Computed values

| Compound | Space group | Case | Theory | Remark | Result | experiment |
|---|---|---|---|---|---|---|
| InGaPAs(11-20) slab | R3m | 4.0 Å thick layer | WC | - | E_surf 0.50 J/m² | - |
| InGaNAs | R3m | neutral vacant nitrogen site, (0001) biaxial strain ε = -1% (indexed on the ordered crystal's axes), 28 atoms per cell | GGA-PBE | - | maximum host-atom displacement Δr_max 0.572 angstrom | - |
| Cd₂SeSO₈ | Pm | indium substituting for cadmium (site 2 of 2), substitution level 1/4 | GGA-PBE | doubtful | substitutional energy 0.55 eV | - |
| A15 Nb₃Al | Pm-3n | zinc substituting for aluminum, 12.5% Zn substitution | DFT-LDA | - | N(E) within ~0.4 eV of EF 1.265 states/eV per atom | - |
| In₂CO | P3m1 | - | GGA-PBE | - | length of lattice vector a 3.703 angstrom; c-axis length 5.752 angstrom; density 6.262 g/cm^3; mean NN distance 2.212 angstrom; minimum atomic pair distance r_min 2.193 angstrom | - |
| Na3H6VO7 | R3 | neutral Na vacancy, 34-atom cell | AM05 | - | cell spin magnetic moment 1 Bohr magnetons; largest single-site spin moment (m_max) 0.255 Bohr magnetons | - |
| LaCuSbO | P4/nmm | (100) surface, 8.2 Å film | GGA-PBE | - | E_surf 0.62 J/m² | - |
| Sn₂Ge₃Si₃ | P3m1 | - | r²SCAN | - | heat of formation 0.11 eV atom⁻¹ | - |
| chalcopyrite CuInSe₂(110) slab | I-42d | 8.2 Å thick layer | r²SCAN | - | ionization energy 5.16 eV | CuInSe2 (I-42d): ionisation energy 5.65 eV (single crystal, (011) face, photoelectron spectroscopy) |
| potassium silver oxide KAgO | I4/mmm | manganese substituting for silver, substitution level 1/12 | GGA-PBEsol | - | cell spin magnetic moment 4 Bohr magnetons | - |
| chromium molybdenum tungsten nitride Cr₂MoWN₄ | Fmm2 | - | GGA-PBE | doubtful | heat of formation -0.35 eV atom⁻¹ | - |
| zinc sulfide ZnS | R3m | (11-20) facet, 3.8 Å thick layer | GGA-PBE | - | E_surf 0.30 J/m² | - |
| niobium titanium oxide NbTiO₄ | I-4m2 | - | HSE03 | - | net magnetic moment μ 0.15 μ_B/atom | - |
| V₂CAs MAX phase | - | - | r²SCAN | - | computed band gap Eg 0.00 eV | band gap 0 eV (MAX phase, a metal, no gap) |
| TaTe2 | P63mc | sheet, 1 layer | DFT-LDA | - | computed band gap Eg 0.00 eV | bulk TaTe2 (C2/m): band gap 0 eV (metallic, no gap) |
| TiSn3Se8 | P2/m | - | PBE+D3(BJ) | - | cell volume per atom 24.4 Å³/atom | - |